r2SCAN-L run on Tl6SeI4 (space group P4/mnc) finished: lattice constant a = 9.381 Å, lattice constant c = 9.892 Å [measured: a = 9.178, c = 9.675 Å (diffraction)]
revTPSS run on orthorhombic Ba₂SmInSe₅ (space group Cmc2₁, No. 36) finished: lattice constant a = 4.317 Å, lattice constant b = 18.970 Å, lattice constant c = 13.314 Å [measured: a = 4.287, b = 18.805, c = 13.25 Å (153 K, diffraction, on the paper's own axes)]
rev-vdW-DF2 run on Rb2AgVS4 (space group Fddd) finished: lattice constant a = 5.778 Å, lattice constant b = 13.275 Å, lattice constant c = 22.938 Å [measured: a = 5.82, b = 13.359, c = 23.184 Å (diffraction, on the paper's own axes)]
DFT (PBE) run on monoclinic strontium aluminate finished: lattice constant a = 5.210 Å, lattice constant b = 8.913 Å, lattice constant c = 8.541 Å, cell angle β = 93.55 degrees [measured: a = 8.444, b = 8.822, c = 5.16 Å (298 K, powder diffraction, on the paper's own axes)]
revPBE run on cubic Cs₂NaBiCl₆ (cesium sodium bismuth chloride) (space group Fm3̄m, No. 225) finished: lattice constant a = 11.340 Å [measured: a = 10.843 Å (298 K, diffraction)]
HSEsol run on alpha-zirconium monosilicide (space group Pnma, No. 62) finished: lattice constant a = 6.931 Å, lattice constant b = 3.769 Å, lattice constant c = 5.263 Å [measured: a = 6.993, b = 3.784, c = 5.3 Å (powder, Debye-Scherrer XRD, on the paper's own axes)]
hybrid DFT (HSE06) run on Ba2HgS5 (space group Pnma) finished: lattice constant a = 12.199 Å, lattice constant b = 8.762 Å, lattice constant c = 8.455 Å [measured: a = 12.19, b = 8.677, c = 8.371 Å (293 K, diffraction, on the paper's own axes)]
r2SCAN+D3 run on tetragonal spinel LiZnNbO4 (space group P4322) finished: lattice constant a = 6.050 Å, lattice constant c = 8.319 Å [measured: a = 6.079, c = 8.401 Å (spinel-type, tetragonal, powder)]
r2SCANh run on scheelite-type potassium periodate finished: lattice constant a = 5.737 Å, lattice constant c = 12.427 Å [measured: a = 5.726, c = 12.607 Å (single crystal, 297 K, single-crystal X-ray diffraction)]
DFT (PBEsol) run on orthorhombic Rb₃Ti₃O(PO₄)₃(P₂O₇) (space group Pca2₁, No. 29) finished: lattice constant a = 18.379 Å, lattice constant b = 6.317 Å, lattice constant c = 14.859 Å [measured: a = 18.297, b = 6.304, c = 14.794 Å (orthorhombic, single crystal, 296.15 K, single-crystal XRD, on the paper's own axes)]
r2SCAN+D3 run on CsLu7Se11 (space group Cmce) finished: lattice constant a = 15.812 Å, lattice constant b = 13.810 Å, lattice constant c = 19.448 Å [measured: a = 15.849, b = 13.858, c = 19.509 Å (293 K, diffraction, on the paper's own axes)]
revPBE+D3 run on tetragonal Hf₃Si₂ (space group P4/mbm, No. 127) finished: lattice constant a = 6.955 Å, lattice constant c = 3.594 Å [measured: a = 7 Å (U3Si2 type)]
revPBE+D3 run on orthorhombic potassium perchlorate finished: lattice constant a = 8.969 Å, lattice constant b = 5.772 Å, lattice constant c = 7.379 Å [measured: a = 8.768, b = 5.624, c = 7.204 Å (120 K, diffraction, on the paper's own axes)]
AM05 run on Fe2TiO4 (space group Imma) finished: lattice constant a = 5.771 Å, lattice constant b = 5.968 Å, lattice constant c = 8.422 Å
DFT (r2SCAN) run on Heusler Ru₂HfSn (space group Fm3̄m, No. 225) finished: lattice constant a = 6.403 Å
r2SCAN-L run on monoclinic K₃Ta₂AsSe₁₁ (space group Cc, No. 9) finished: lattice constant a = 15.074 Å, lattice constant b = 13.131 Å, lattice constant c = 10.025 Å, cell angle β = 100.34 degrees
revTPSS run on Y₃Sc₂Al₃O₁₂ garnet finished: lattice constant a = 12.360 Å [measured: a = 12.271 Å (garnet)]
LAK run on monoclinic Ba₂B₆O₉(OH)₄ (space group P2₁, No. 4) finished: lattice constant a = 6.863 Å, lattice constant b = 8.755 Å, lattice constant c = 8.531 Å, cell angle β = 100.49 degrees
DFT (PBEsol) run on Ta4AlC3 (space group P63/mmc) finished: lattice constant a = 3.077 Å, lattice constant c = 24.485 Å [measured: a = 3.087, c = 23.7 Å (β (413 MAX phase))]
r2SCAN0 run on monoclinic AuTeI (space group P2₁/c, No. 14) finished: lattice constant a = 7.774 Å, lattice constant b = 7.796 Å, lattice constant c = 7.236 Å, cell angle β = 106.94 degrees [measured: a = 7.313, b = 7.624, c = 7.255 Å (crystal structure determination, on the paper's own axes)]
r2SCAN+rVV10 run on santarosaite (copper metaborate) finished: lattice constant a = 11.461 Å, lattice constant c = 5.609 Å [measured: a = 11.497, c = 5.629 Å (single crystal, 298 K, single-crystal X-ray diffraction)]
r2SCANh run on cubic LaB₆ (lanthanum hexaboride) (space group Pm3̄m, No. 221) finished: lattice constant a = 4.148 Å [measured: a = 4.16 Å (CaB6 type (D21))]
vdW-DF2 run on orthorhombic Pd(IO₃)₂ (palladium iodate) (space group Pbca, No. 61) finished: lattice constant a = 5.987 Å, lattice constant b = 6.341 Å, lattice constant c = 15.561 Å [measured: a = 5.839, b = 6.037, c = 15.071 Å (293 K, diffraction, on the paper's own axes)]
SCAN run on orthorhombic YAu₃ (space group Pmmn, No. 59) finished: lattice constant a = 5.012 Å, lattice constant b = 6.120 Å, lattice constant c = 5.065 Å